Calculated properties

## Sr3GeO [Pnma]
PBE results
mean atomic volume: 26.3 Å3/atom
expt.: volume = 25.73 Å³/atom (diffraction)